Simulation summary

1. ZrNbO4F in Cc, (111) surface: r2SCAN surface energy per unit area 0.78 J/m^2
2. LiTbS2 in #166: r2SCAN minimum swap energy ΔE_swap over pairs of unlike atoms 0.66 eV
3. Pr2MgSb4 in #115, (110) face: r²SCAN+rVV10 surface energy per unit area 0.84 J/m^2
4. CsPO3 in #62: r2SCAN magnetic moment 0.00 Bohr magnetons per atom
5. ZrSeS in #156: r²SCAN+D4 heat of formation -1.69 eV atom⁻¹
6. Ni2TiO4 in #227, neutral O-site vacancy: r2SCAN total magnetic moment change ΔM upon vacancy formation 0.00 μ_B
7. K4CdAs2 in #166, (10-11) face: r²SCAN+rVV10 surface energy per unit area 0.26 J/m^2
8. Mg4ZnO5 in #12: r²SCAN+rVV10 mean atomic volume 9.3 A^3/atom
9. Zr3N in R-3c: r²SCAN-L magnetic moment 0.00 Bohr magnetons per atom
10. Sc2Te in #62: r2SCAN mean atomic volume 23.7 A^3/atom
11. CaNi(SO4)2 in #12: r²SCAN+U computed direct band gap 4.37 eV
12. Ti4Ge3Si in #11: r2SCAN heat of formation -0.66 eV atom⁻¹
13. Sr2Ca2As2O in #139: r²SCAN+rVV10 mean atomic volume 24.3 A^3/atom
14. Ag2MgSiTe4 in #121, face: (1 0 2): a search for surface states (r²SCAN+rVV10) computed part of the energy gap E_g taken up by surface states 0.03 eV, computed extension of filled surface states into the gap from the valence band edge 0.00 eV, computed energy depth to which empty surface states extend into the bandgap 0.03 eV
15. Cs2Ba2(CO3)3 in I213: HSE06 computed bandgap 6.25 eV
16. Na2BiO3 in #15: r2SCAN magnetic moment 0.00 Bohr magnetons per atom
17. PdF2-type MgF2, Tl substituting for Mg: r²SCAN, against HSE06's band edges E_C − E_D 4.52 eV, acceptor charge transition level referenced to the VBM 5.29 eV, ionization energy of the deepest defect level, measured from the nearer band edge 4.52 eV, defect luminescence band maximum 3.04 eV, classical capture barrier height in the configuration coordinate diagram 1.25 eV
18. Bi2GeO5 in #36: r²SCAN with spin-orbit coupling r²SCAN spin-splitting energy ΔE at the VBM 0.000 meV, linear-in-k spin-splitting parameter of the valence band edge from r²SCAN 0.08 eV Å, proportion of Rashba-type spin texture at the VB edge calculated with r²SCAN 61 %, fraction of the valence-band-edge spin texture along a single axis (r2SCAN) 99 %, overall single-axis fraction of the VBM spin texture (r2SCAN) 99 %
19. Ba2Y2O5 in Pbam: r2SCAN bulk elastic modulus 86 GPa
20. Cd24Be7SnSe32 in P-43m: PBEsol mean atomic volume 25.4 A^3/atom
21. Rh3InSnSe2 in #166: r²SCAN+rVV10 computed bandgap 0.14 eV
22. Ho3Co4Ga4 in #71, (100) face: r2SCAN surface energy per unit area 1.39 J/m^2
23. CdIn2GeAs4 in #121: r²SCAN+rVV10 theoretical density 5.59 g/cm³, E_hull (compound itself excluded from the hull) 6 meV per atom, cohesive energy (E_coh) 3.11 eV atom⁻¹
24. ScHfSb in #129: r2SCAN elongation of the equilibrium morphology 1, flatness of the Wulff construction 1.5, percentage of total facet area from the dominant form in the equilibrium morphology 36 %, weighted surface energy of the Wulff shape 1.14 J/m^2, E_form (5 nm NP) -0.538 eV atom⁻¹, equilibrium morphology sphericity 0.89
25. CaScSb in #129, (001) face: r²SCAN+rVV10 surface energy per unit area 0.59 J/m^2
26. Ti2Si2O7 in #12, (111) face: r2SCAN surface energy per unit area 1.14 J/m^2
27. N2S4O2 in #2: r²SCAN+rVV10 magnetic moment 0.00 Bohr magnetons per atom
28. LiCaAlF6 (LiCAF): DD-RSH-CAM computed bandgap 14.85 eV [measured: optical gap 11.07 eV (VUV absorption edge at 112 nm)]
29. BaB2Se6 in Cmce: HSE06 computed bandgap 2.62 eV
30. HgCd3Se4 in #31: r²SCAN+rVV10 heat of formation -0.60 eV atom⁻¹
31. Sr2Cu2HfS5 in C2/m: r2SCAN theoretical density 5.16 g/cm³, E_hull (compound itself excluded from the hull) -25 meV per atom, cohesive energy (E_coh) 4.88 eV atom⁻¹
32. Sc2SeS2 in #71: r²SCAN+rVV10 mean atomic volume 22.5 A^3/atom